First-principles data

ScBiO2S [Cmcm, No. 63] by PBEsol → V/N 15.8 A^3/atom
ZnSiO3 [C2/m, No. 12] by rigid-ion Morse (force field) (remark: doubtful: it relaxed to a cell whose proportions differ from the given one's by over 8%) → V/N 10.8 A^3/atom [measured: ZnSiO3 (C2/c): volume = 11.05 Å³/atom (diffraction)]
TaTe4 [P4/mcc, No. 124] by PET-MAD-S 1.6 (machine-learned potential) → V/N 30.3 A^3/atom [measured: TaTe4 (P4cc): volume = 28.89 Å³/atom (diffraction)]
LaFeSi [P4/nmm, No. 129] by r2SCAN → V/N 20.1 A^3/atom
InAlGa2O6 [R3, No. 146] by PBE → V/N 10.4 A^3/atom
HfPtSi [F-43m] by PBE → V/N 18.9 A^3/atom [measured: HfPtSi (Pnma): volume = 15.91 Å³/atom (diffraction)]
Ti2CN [P4/mmm, No. 123] by MACE-MPA-0 (machine-learned potential) → V/N 9.8 A^3/atom
ScAlO3 [C2/m, No. 12] by rigid-ion Morse (force field) → V/N 10.9 A^3/atom [measured: ScAlO3 (Pnma): volume = 9.30 Å³/atom (diffraction)]
Zr2AlN3 [I4/mmm, No. 139] by PET-OMat-S (machine-learned potential) → V/N 11.2 A^3/atom
SiGe3C4 [Pm-3m, No. 221] by GFN1-xTB (tight binding) → V/N 10.2 A^3/atom
VCr3 [Fm-3m, No. 225] by PBEsol → V/N 11.5 A^3/atom
PtIrGeSi [Pmn21, No. 31] by PBEsol → V/N 15.1 A^3/atom
wurtz-stannite CdCu2SiSe4 by PBE → V/N 23.3 A^3/atom
CdZnSiO4 [Imma] by MACE-MPA-0 (machine-learned potential) → V/N 11.2 A^3/atom
InGa2P3 [P3m1] by PET-OMat-S (machine-learned potential) → V/N 22.7 A^3/atom
Al2InB3Sb5As [P1, No. 1] by PET-OMat-S (machine-learned potential) → V/N 23.9 A^3/atom
PbHgTe2 [P3m1, No. 156] by r2SCAN+D3(BJ) → V/N 38.3 A^3/atom
Li2Sb2SeS3 [P1] by PET-OMat-S (machine-learned potential) → V/N 22.6 A^3/atom
WZ InAs by LDA → V/N 27.2 A^3/atom [measured: InAs (F-43m): volume = 27.79 Å³/atom (diffraction)]
Al4In2P2As3Sb [Cm, No. 8] by r2SCAN → V/N 24.8 A^3/atom
zinc-blende AlN by SevenNet-l3i5 (machine-learned potential) → V/N 10.7 A^3/atom [measured: AlN (P63mc): volume = 10.43 Å³/atom (diffraction)]
Mg3CdN2I2 [Cmm2, No. 35] by PBEsol → V/N 22.0 A^3/atom
monoclinic Cu2GeS3 [Cc, No. 9] by PBE → V/N 18.9 A^3/atom
Ga7AsP3Sb3 [R3] by PBEsol → V/N 24.2 A^3/atom